Computed values

CuCd2GaSe4 [I-4], -3.6% biaxial strain in the (110) plane, other dimensions held; PBEsol; calculated lowest direct bandgap 0.239 eV
N$_{2}$S$_{3}$O$_{2}$ [#15]; PET-OMat-S+D3(BJ) (machine-learned potential) (remark: doubtful: it relaxed to a cell whose proportions differ from the given one's by over 8%; without LO-TO splitting); ω$_{max}$(Γ) 1138 1/cm
Rh$_{3}$Ru [#221], at the lattice parameters of Rh$_{3}$Co; r²SCAN; average DOS within approximately ±0.2 eV of the Fermi level 1.112 states/eV per atom; mean Fermi speed 5.549 10⁵ m/s
TlSeS [P21/c]; PBEsol; electron effective mass 0.75 m_0
Cd$_{4}$Zn$_{2}$Se$_{2}$TeS$_{3}$ [#1]; r²SCAN; ΔH$_{f}$ -0.78 eV atom⁻¹
Ti$_{5}$Cu [#65]; MACE-MPA-0 (machine-learned potential) (remark: doubtful: it relaxed to a cell whose proportions differ from the given one's by over 8%); volume per atom 16.1 Å³ per atom
Mg$_{2}$CuInS$_{4}$ [#121]; PBEsol (remark: doubtful); total (electronic + ionic) dielectric constant 8.8
TiV$_{2}$SiC$_{4}$ [#156]; r²SCAN; lowest zone-centre optic mode frequency (negative when imaginary) 111.3 1/cm
ScAlF6 [Fm-3m], on the lattice of YAlF6; r²SCAN; lowest zone-centre optic mode frequency (negative when imaginary) 116.4 1/cm; relative permittivity ε$_{r}$ (electronic contribution, averaged over directions) 1.980; polarization-averaged long-wavelength refractive index 1.407; birefringence (n$_{e}$ − n$_{o}$) 0.000
Li$_{3}$AgBr$_{3}$I [#8]; HSE06 (remark: doubtful); hole eff. mass (directional harmonic avg.) 1.694 m_0
Al$_{3}$NPAs [#44]; LAK; ΔH$_{f}$ -0.66 eV atom⁻¹
TaPt$_{3}$Zn$_{2}$ [#123]; PBEsol; ΔH$_{f}$ -0.62 eV atom⁻¹
zircon-type ScVO4 [I41/amd]; PBEsol; calculated lowest direct bandgap 2.579 eV [experimental value: optical gap = 3.49 eV (77 K, lowest band of the luminescence excitation spectrum)]
Sn3GeSe8 [C2]; PBEsol+D3(BJ); hole eff. mass (directional harmonic avg.) 0.360 m_0
Al2AsSb [R3m], +1% uniaxial strain along [11-20]; CAM-B3LYP; calculated electronic band gap 3.72 eV
FeIr$_{3}$ [#123], +1.2% biaxial strain parallel to (110); PBEsol+DMFT; largest long-lived d-shell local moment in the paramagnetic state 0.930 μ_B; max. d-shell μ$_{inst}$ 2.090 μ_B; mass enhancement factor 1.473
HfSnPtSe$_{5}$S [#1]; BEEF-vdW (remark: doubtful); electron effective mass 1.22 m_0
V$_{3}$Cr [#225]; PBEsol; calculated electronic band gap 0.00 eV
Mn$_{2}$Co$_{3}$Tl [#65], at the lattice parameters of Mn$_{2}$Co$_{3}$Al; r²SCAN (remark: without LO-TO splitting); ω$_{max}$(Γ) 369 1/cm
GaScIn2N4 [Cmmm]; HSE06; ΔH$_{f}$ -0.32 eV atom⁻¹
Pd3PtAg2Ga2 [I4mm]; PBEsol; longitudinal acoustic velocity (polycrystalline average) 4.440 km s⁻¹; S-wave velocity of the polycrystalline material 2.124 km s⁻¹; Debye temperature from elastic constants 289.0 K
V$_{4}$SnTe$_{8}$ [#216]; optPBE-vdW; ΔH$_{f}$ -0.28 eV atom⁻¹
V$_{6}$Mo [#148]; PBEsol; bulk modulus B 210 GPa
MnAlSi [#107]; PET-OMat-S (machine-learned potential); shear modulus (VRH average) 130.4 GPa; VRH Young's modulus 314.7 GPa; stiffness matrix element C11 301.4 GPa; stiffness matrix element C12 120.2 GPa; stiffness matrix element C13 117.4 GPa; stiffness matrix element C33 294.2 GPa